Computed values

zinc-blende AlAs [F-43m], +1.5% biaxial strain in the (001) plane / DD-RSH-CAM / computed band gap: 1.97 eV [lab value: unstrained AlAs (F-43m): band gap = 2.16 eV]
tetragonal Au₂ZnSnTe₄ [#82] / r2SCAN meta-GGA / computed band gap: 0.00 eV